{"compound": "intermetallic PtPd9Au2", "space_group": "P4/mmm", "system": "In_Pd (site 2 of 4), 1 in every 18 substituted", "method": "r2SCAN+rVV10+SOC", "density of states N(E) averaged over approximately EF ± 0.4 eV [states/eV per atom]": 1.175}
{"compound": "PtPdTe2Se2", "space_group": "P21/c", "system": "Bi substituting for Te, 1 in 8", "method": "DFT (PBEsol)", "calculated HOMO-LUMO gap [eV]": 0.000}
{"compound": "SrCuO6I(11-20) slab", "space_group": "P312", "system": "film thickness 10.3 Å", "method": "HISS", "calculated energy gap [eV]": 3.00}
{"compound": "PtTeSe3S", "space_group": "P1", "method": "AK13", "calculated energy gap [eV]": 0.59}
{"compound": "Y2Zn2Al", "space_group": "P4/mbm", "method": "PET-OMat-S (machine-learned potential)", "bulk modulus B [GPa]": 65}
{"compound": "intermetallic Sc3IrGa2Al3(10-10) slab", "space_group": "P-62m", "system": "film thickness 11.5 Å", "method": "hybrid DFT (HSE06)", "work function φ [eV]": 3.62}
{"compound": "SrSbO2Cl(100) slab", "space_group": "Cmcm", "system": "film thickness 5.6 Å", "method": "DFT (PBEsol)", "E_vac − E_VBM [eV]": 6.25}
{"compound": "Ni6SiSb", "space_group": "P4/mmm", "system": "Bi_Si, 1 in every 4 substituted", "method": "DFT (r2SCAN)", "density of states N(E) averaged over approximately EF ± 0.4 eV [states/eV per atom]": 0.669}
{"compound": "scheelite-type scandium orthovanadate(001) slab", "system": "film thickness 5.3 Å", "method": "PBEsol+U", "calculated smallest valence-to-conduction band gap at the same k-point [eV]": 3.114, "lab value": "bulk ScVO4 (I41/amd): optical gap = 3.49 eV (77 K, lowest band of the luminescence excitation spectrum)"}
{"compound": "nickel aluminum germanide (Ni5Al2Ge)", "space_group": "C2/m", "system": "Zn_Al, 1 in every 8 substituted", "method": "PET-OMat-S (machine-learned potential)", "energy of substitution [eV]": 0.63}
{"compound": "AgCrP2S6 (silver chromium thiophosphate)", "space_group": "P2/c", "system": "two-dimensional crystal, layer count 1", "method": "rVV10", "remark": "not the ground state", "energy of cleavage [J m⁻²]": 0.33}
{"compound": "Ag2HgSnS2Se2", "space_group": "C2", "system": "Br substituting for S, 1 in 8", "method": "DFT (r2SCAN)", "energy of substitution [eV]": 0.21}
{"compound": "barium tin germanide (Ba5SnGe2)", "space_group": "Fmmm", "system": "Ca_Ba (14-fold site), 1 in every 20 substituted", "method": "BEEF-vdW", "density of states N(E) averaged over approximately EF ± 0.4 eV [states/eV per atom]": 0.551}
{"compound": "BaAg2GeSe4", "space_group": "I222", "system": "Ga substituting for Ge, 1 in 4", "method": "DFT (PBEsol)", "energy of substitution [eV]": -0.71}
{"compound": "intermetallic MgV5Ru6(001) slab", "space_group": "Immm", "system": "film thickness 6.3 Å", "method": "hybrid DFT (HSE06)", "calculated energy gap [eV]": 0.00}
{"compound": "CeCr2CSi2", "space_group": "P4/mmm", "system": "Si_C^0, vs. pure elements, 24 atoms/cell", "method": "PET-OMat-S (machine-learned potential)", "formation energy E_f [eV]": 1.68}